* Heusler MnCo₂Sn, biaxially strained by +1.5% in the (111) plane: DFT-PBEsol mean atomic volume 13.1 Å³ per atom [expt.: unstrained MnCo2Sn (Fm-3m): volume 13.57 Å³/atom (diffraction)]
* low cristobalite (SiO₂): PET-OMat-S (machine-learned potential) mean atomic volume 15.3 Å³ per atom [expt.: volume 14.27 Å³/atom (diffraction)]
* intermetallic La₂Cu₂Cd [Immm, no. 71]: DFT-PBEsol mean atomic volume 22.6 Å³ per atom
* Ca2Co2N3 [C2/m], at 20 GPa: PET-OMat-S (machine-learned potential) mean atomic volume 11.1 Å³ per atom